Simulation summary

With GGA-PBEsol, we obtain for VPtNi (Imm2, no. 44) a density of states within about 0.2 eV of the Fermi energy of 0.787 states/eV per atom and an average Fermi velocity of 3.629 10⁵ m/s.

Calculations on V2NbN3 (P-62m) with GGA-PBEsol yield a V/N of 9.9 A^3/atom.

With r²SCAN, we obtain for an atomically thin sheet of Tl2O a calculated widest band gap in the vicinity of the Fermi level of 1.274 eV and a calculated highest occupied to lowest unoccupied eigenvalue gap of 1.274 eV.

Calculations on In2GaB3N3P3 (P31m, no. 157) with HSEsol yield a calculated band-gap energy of 0.83 eV.

Calculations on the (001) surface of AuBe (P213) (9.3 Å film) with GGA-PBE yield a work function of 4.22 eV.

Calculations on a neutral Pd antisite on the Fe site in FePd (P6_3/mmc, no. 194) (supercell size: 36 atoms) with GGA-PBEsol yield an average outward displacement of the defect's nearest neighbors of 0.047 angstrom and a maximum host-atom displacement of 0.056 angstrom.

Calculations on W5Mo2 (C2/m) with EAM (force field) yield a lowest optical-branch frequency at the BZ center (negative for an imaginary mode) of 133.5 1/cm.

With r²SCAN, we obtain for the zincblende HgSe (110) surface (4.3 Å thin film) a surface formation energy of 0.15 J/m^2.

With r²SCAN, we obtain for Al5InN2P4 (Pm, no. 6) a volumetric mass density of 3.173 g/cm3, a mean nearest-neighbour distance of 2.115 angstrom, a unit-cell parameter a of 6.351 angstrom, a lattice parameter b of 3.674 angstrom, a lattice parameter c of 9.007 angstrom and a conventional-cell β of 90.14 °.

With r²SCAN, we obtain for Ti incorporated on the Hf sublattice in HfZrCN (P3m1, no. 156) (sublattice concentration 1/9) a unit-cell parameter a of 3.196 angstrom, a lattice parameter c of 5.515 angstrom, an average bond length at the dopant site (6 nearest neighbors) of 2.263 angstrom and a volumetric strain based on volume per atom of -0.831 %.

With RPBE, we obtain for TiIn3O6 (R3, no. 146) (remark: doubtful: it includes the strain energy of another functional's geometry) a mixing energy relative to In2O3 and Ti2O3 in the R-3c structure of 22.65 meV per atom.

Calculations on a neutral B interstitial in ScTaC2 (R-3m) (28-atom cell, from the pure elements) with GGA-PBE yield a defect formation enthalpy ΔHf of 2.17 eV.

Calculations on ScB2N3 (C2/m, no. 12) with SevenNet-0 (machine-learned potential) yield a V/N of 9.1 A^3/atom.

Calculations on TaW3GeSi7 (Cm, no. 8) with r²SCAN yield a heat of formation of -0.27 eV per atom.

With SevenNet-l3i5 (machine-learned potential), we obtain for Au2O3 (Fdd2, no. 43) a V/N of 14.1 A^3/atom. When it is measured, the volume is 12.95 Å³/atom (diffraction).

With GGA-PBEsol, we obtain for the (11-20) surface of PbSnSeTe (R3m) (4.4 Å film) an ionization potential of 4.66 eV.

With HSE06@PBE, we obtain for a thin film exposing the (11-20) face of ZnSiCS (slab thickness of about 8 Å, indexed in the ordered cell, S atoms nearest the surface replaced with Te) a calculated band-gap energy of 1.46 eV.

With HSE, we obtain for the (10-10) surface of Mg2ZnO3 (P-3m1) (5.2 Å film) a CBM depth below vacuum of 3.90 eV.

With DFT-LDA, we obtain for the CsCl-type YIr (110) surface (4.8 Å thin film) a calculated band-gap energy of 0.00 eV.

Calculations on a neutral F vacancy in α-PbO2-type ZnF2 (supercell size: 24 atoms) with GGA-PBEsol (remark: doubtful: the moment doesn't fit the electron count, so bands are partly filled on this k-mesh) yield a net spin magnetic moment per cell of 0.531 μB and a maximum local spin moment of 0.023 μB.

With r²SCAN, we obtain for Al substituting for Mg (site 2 of 2) in Mg2Zn5O7 (R3m) (1 in 6) a unit-cell parameter a of 3.228 angstrom, a lattice parameter c of 55.03 angstrom, an average bond length at the dopant site (4 nearest neighbors) of 1.804 angstrom and a volumetric strain based on volume per atom of 0.120 %.

With mBJ, we obtain for Si2GeO6 (C2, no. 5) (remark: doubtful) a mh* (harmonic average over directions) of 4.149 m₀.

Calculations on the PdIn2 (010) surface (I4/mmm, no. 139) (5.5 Å thin film) with GGA-PBEsol yield a surface formation energy of 0.85 J/m^2.

Calculations on a neutral Zn antisite on the In site in ZnIn2S4 (I4_1/amd, no. 141) (28-atom host supercell, chemical potentials taken from the elemental phases) with LAK (remark: doubtful: it includes the strain energy of another functional's geometry) yield a defect formation enthalpy ΔHf of 1.52 eV.

Calculations on the InAl2P2As (11-20) surface (P3m1, no. 156) (6.0 Å thin film) with GGA-PBE yield a calculated lowest direct bandgap of 0.476 eV.

With GGA-PBEsol, we obtain for Tl3AsSeS2 (Cm, no. 8) a calculated band-gap energy of 0.76 eV.

With PET-OMat-S (machine-learned potential), we obtain for the Fe2P-type Ni2P (10-10) surface (10.1 Å thin film) a surface formation energy of 1.28 J/m^2.

Calculations on the PbSnSe2 (11-20) surface (R-3m, no. 166) (6.4 Å thin film) with HSEsol yield a calculated band-gap energy of 0.00 eV.

With MACE-MPA-0 (machine-learned potential), we obtain for a neutral O interstitial in anatase HfO2 (I41/amd) (30-atom cell, Hf-rich) a defect formation enthalpy ΔHf of 6.66 eV.

With GGA-PBEsol, we obtain for the PdNiSi2 (001) surface (P2_1, no. 4) (13.9 Å thin film) a surface formation energy of 0.84 J/m^2.

With PET-OMat-S (machine-learned potential), we obtain for fluorite-type PtAl2 a heat of formation of -0.90 eV per atom. Experimentally, it has a formation enthalpy of -252 kJ/mol (quoted from the de Boer and Pretorius compilations).

With MACE-MPA-0 (machine-learned potential), we obtain for vacancy-ordered double perovskite Rb2PtCl6 a V/N of 30.9 A^3/atom. In experiments on Rb2PtCl6 (Fm-3m), the volume is 26.81 Å³/atom (diffraction).